First-principles data

r2SCAN predicts that V5SiB2 [I4/mcm] has a net magnetization of 0.0 μB per atom.
r2SCAN gives La4RhO7 [C2/m, #12] (remark: the magnetic order is undecided) a net magnetization of 0.1 μB per atom.
HSE06+D3 gives ordered Ga0.5Al0.5Bi [R3m, #160] a net magnetization of 0.0 μB per atom.
r2SCAN predicts that LaMg2Ni9 [R-3m] has a net magnetization of 0.3 μB per atom.
r2SCAN gives UCoSn [P-62m, #189] a net magnetization of 0.7 μB per atom. In experiments on it, the saturation moment per atom is 0.4033 μB.
r2SCAN predicts that CaAg2GeS4 [P-42m, #111] has a net magnetization of 0.0 μB per atom.
r2SCAN predicts that La4CoNi [Pmc2_1, #26] has a net magnetization of 0.0 μB per atom.
r2SCAN gives Ge3As2O9 [P63/m] a net magnetization of 0.0 μB per atom.
r2SCAN+rVV10 gives K4ZnBi2 [C2221] a net magnetization of 0.0 μB per atom.
r2SCAN predicts that YRh4Ga3 [R-3m, #166] has a net magnetization of 0.0 μB per atom.
r2SCANh gives ordered Mg0.5Hg0.5Te [I-42d, #122] a net magnetization of 0.0 μB per atom.
r2SCAN predicts that La2Fe2S5 [Cmc21] has a net magnetization of 0.0 μB per atom.
r2SCAN+rVV10 gives Ho3SnN [Pm-3m] (remark: 4f moments left out) a net magnetization of 0.0 μB per atom.
r2SCAN predicts that HfPtAu [P4/nmm, #129] has a net magnetization of 0.0 μB per atom.
r2SCAN gives Sc2InS [R-3m, #166] a net magnetization of 0.0 μB per atom.
r2SCAN predicts that Ca4Mg3In [R-3m] has a net magnetization of 0.0 μB per atom.
r2SCAN+rVV10 gives KPr3Te4 [P6_3/mmc, #194] (remark: 4f moments left out) a net magnetization of 0.0 μB per atom.
r2SCAN predicts that Tl2CeCu2Se4 [C2/m, #12] has a net magnetization of 0.0 μB per atom.
r2SCAN+rVV10 predicts that Ag4TeO5 [C2/c] has a net magnetization of 0.0 μB per atom.
r2SCAN gives V3Mn3Si2 [R3m] a net magnetization of 0.5 μB per atom.
LDA gives TaNiAs [Pnma, #62] a net magnetization of 0.0 μB per atom.
r2SCAN+rVV10 predicts that Sc3GeC [Pm-3m, #221] has a net magnetization of 0.0 μB per atom.
HSE06 predicts that Y3AlO6 [Cmc2_1, #36] has a net magnetization of 0.0 μB per atom.
r2SCAN predicts that MgGa2SnN4 [Pc, #7] has a net magnetization of 0.0 μB per atom.
r2SCAN+rVV10 gives TlZrF5 [P2_1/c, #14] a net magnetization of 0.0 μB per atom.
r2SCAN predicts that Zr2CSb [P63/mmc] has a net magnetization of 0.0 μB per atom.
revTPSS gives ordered Hf0.25Zr0.75N [P-3m1, #164] a net magnetization of 0.0 μB per atom.
r2SCAN+U+rVV10 predicts that Ba2CuScO4 [P4/mmm, #123] has a net magnetization of 0.0 μB per atom.
r2SCAN gives Zr2Ga [I4/mcm, #140] a net magnetization of 0.0 μB per atom.
PBE0 predicts that Li2ZrTeO6 [R3, #146] has a net magnetization of 0.0 μB per atom.
r2SCAN predicts that Li6Sb2As [P-62m] has a net magnetization of 0.0 μB per atom.
HSE06 predicts that CuAlGeTe4 [I-4] has a net magnetization of 0.0 μB per atom.